Within GFN1-xTB (tight binding), AlGa3As4 (space group Pc) is found to have a volume of 23 Å³ per atom.

Within DFT-PBEsol, Sn2GeSiO6 (space group R3) is found to have an electron effective mass of 0.86 electron masses.

Within MACE-MPA-0 (machine-learned potential), Al4Sb3Bi (space group Pmm2) is found to have a volume of 31 Å³ per atom.

Within PBE+SOC, Nb4VC2N3 (space group P-6m2) (-2.25% uniaxial strain along [11-20]) is found to have a calculated band gap of 0.0 eV.

Within DFT-PBE, GaBiO4 (space group P3121) is found to have an electron effective mass of 0.40 electron masses.

Within DFT-PBE, SnTiSr2O6 (space group I4/m) is found to have a volume of 13 Å³ per atom.

A 2D form of BiSbSe3 (isotropic in-plane strain of +4.8%) was studied in DFT-r2SCAN (remark: doubtful), where its ionization energy equals 6.1 eV.

Within HSE06@PBE, Cd4HgS5 (space group Cm) is found to have a calculated smallest direct gap of 1.647 eV.

Pb4SSe2Te (space group P3m1) was studied in DFT-PBE, where its lowest optical phonon at the zone centre (negative if imaginary) equals 23.45 cm⁻¹.

Within SevenNet-0 (machine-learned potential), PtPdEuAs2 (space group P4/nmm) (remark: without LO-TO splitting) is found to have a highest zone-center phonon of 209 cm⁻¹.

Within DFT-PBEsol, NbTaC2 (space group P-6m2) (same cell size and shape as TaNbN2) (remark: without LO-TO splitting) is found to have a highest zone-center phonon of 760 cm⁻¹.

Within PET-OMAD-S (machine-learned potential), Al2B4N5As (space group P-3m1) (remark: doubtful: it includes the strain energy of another functional's geometry) is found to have a formation energy of -0.3 eV per atom.

Within DFT-PBEsol, Al6PAs2Sb3 (space group P3m1) (remark: without LO-TO splitting) is found to have a highest zone-center phonon of 421 cm⁻¹.

Within DFT-HSE06, gamma-HMnO2 (space group P21/c) (at 4 GPa) is found to have a calculated band gap of 3.0 eV.

Co2RhRu (space group P3m1) ((0001) biaxial strain, ε = +0.75%) was studied in DFT (LDA), where its density of states within about 0.2 eV of the Fermi level equals 1.067 states/eV per atom, its mean Fermi velocity equals 3.629 10⁵ m/s, its spin polarisation near the Fermi level equals -2.55 %, its largest spin moment on one atom equals 1.475 μB, its energy relative to the unstrained cell equals 2.226 meV/atom and its mean in-plane stress, positive in tension equals 3.833 GPa.

Within GFN1-xTB (tight binding), GeSi2 (space group Cm) (uniaxially strained by -1% along [010]) is found to have a volume of 23 Å³ per atom.

Within RPBE, chlorargyrite (AgCl) ((110) biaxial strain, ε = +1.5%) is found to have an energy relative to the unstrained cell of 1.375 meV/atom and a mean in-plane stress, positive in tension of 0.423 GPa.

Mo3W2Al (space group Pm) ((100)-plane biaxial strain: +2%, cell clamped out of plane) was studied in TPSS, where its calculated band gap equals 0.0 eV.

Within EAM (force field), Ni2Pt3Cu5 (space group P2/m) (remark: doubtful: it relaxed to a cell whose proportions differ from the given one's by over 8%) is found to have a lowest optical phonon at the zone centre (negative if imaginary) of 59.69 cm⁻¹.

Within MEAM (force field), PtCu6 (space group R-3m) (at 10 GPa) is found to have a volume of 12 Å³ per atom.

Within DFT-r2SCAN, Pt3Co3Fe2 (space group Fmmm) is found to have a formation energy of -0.2 eV per atom.

Within PET-OMat-S (machine-learned potential), CdSnSSe (space group Pmm2) (remark: without LO-TO splitting) is found to have a highest zone-center phonon of 208 cm⁻¹.

Within PBE+U, TlMo4V2O17 (space group P-3m1) is found to have a formation energy of -2.0 eV per atom.

Nb2TaN3 (space group Immm) (6 GPa) was studied in DFT-r2SCAN, where its density of states within about 0.2 eV of the Fermi level equals 0.431 states/eV per atom.

Within PET-OMat-S (machine-learned potential), scotlandite (PbSO3) (uniaxially strained by -2% along [001]) is found to have a volume of 15 Å³ per atom. In the lab, unstrained PbSO3 (P21/m) shows a volume of 14.77 Å³/atom (diffraction).

VHfN2 (space group P-3m1) was studied in PET-OMat-S (machine-learned potential), where its elastic constant C44 equals 135.5 GPa, its Poisson's ratio (Hill average) equals 0.259, its longitudinal speed of sound in a polycrystal equals 6.409 km/s, its transverse speed of sound in a polycrystal equals 3.655 km/s and its elastic Debye temperature equals 549.6 K.

Within PET-OMat-S (machine-learned potential), InGa6As3Sb4 (space group R3m) (remark: without LO-TO splitting) is found to have a highest zone-center phonon of 242 cm⁻¹.

GdNaSSe (space group R3m) ((0001) biaxial strain, ε = +3%) was studied in DFT-r2SCAN, where its largest spin moment on one atom equals 6.767 μB.

KCuMoN2 (space group P-4m2) (-0.5% uniaxial strain along [100]) was studied in DFT-PBE, where its density of states within about 0.2 eV of the Fermi level equals 0.579 states/eV per atom, its energy relative to the unstrained cell equals 0.238 meV/atom and its uniaxial stress, positive in tension equals -0.687 GPa.

Within DFT-PBE, VSi (space group Cmmm) is found to have a density of states within about 0.2 eV of the Fermi level of 0.738 states/eV per atom.

B2 AgCd was studied in DFT-r2SCAN, where its elastic constant C44 equals 52.92 GPa and its Poisson's ratio (Hill average) equals 0.402.

Cd3CTe (space group Pmmm) (2 GPa) was studied in revTPSS, where its density of states within about 0.2 eV of the Fermi level equals 0.226 states/eV per atom.